We ran r²SCAN on TaMo₂VSi₄ (space group Pmm2, orthorhombic) and found that its density is 7.636 g/cm³, its mean distance to the nearest neighbour is 2.530 Å, its lattice constant a is 3.120 Å, its lattice constant b is 7.560 Å, its lattice constant c is 4.943 Å and its mean distance from the Ta site to its 12 nearest neighbours is 2.800 Å.

When Ba₅PbSr₂Ta₄O₁₈ (space group P6̄, hexagonal) is calculated with HSE, the highest zone-centre vibration of the computed cell is 824.7 cm⁻¹.

When CaAgZnSi₂ (space group I4̄m2, tetragonal) is calculated with SCAN, the density of states within about 0.2 eV of the Fermi level is 0.189 states/eV per atom.

We ran GGA-PBEsol on Naples yellow (space group C2/m, monoclinic) and found that its bulk modulus is 82 GPa.

We ran PBE0 on Rb₂CdCl₂Br₂ (space group I4/mmm, tetragonal) and found that its theoretical smallest direct gap is 4.974 eV, its shear modulus (Hill average) is 7.79 GPa, its Young's modulus (Hill average) is 20.42 GPa, its elastic constant C11 is 35.33 GPa, its elastic constant C12 is 8.79 GPa and its elastic constant C13 is 10.61 GPa.

When ordered LiAlSe₁.₅Te₀.₅ (space group C2, monoclinic) is calculated with WC (remark: doubtful), the hole mass (harmonic mean over directions) is 0.539 m_e.

When SrO2 (space group Immm) (at 7.5 GPa) is calculated with PET-MAD-S 1.6 (machine-learned potential), the volume is 14 Å³/atom. Measurements on SrO2 (I4/mmm) at ambient pressure find a volume of 13.76 Å³/atom (diffraction).

We ran GGA-PBEsol on CsNaS (space group P6₃/mmc, hexagonal) and found that its lattice constant a is 4.738 Å, its lattice constant c is 9.643 Å, its density is 3.329 g/cm³ and its mean distance to the nearest neighbour is 3.039 Å.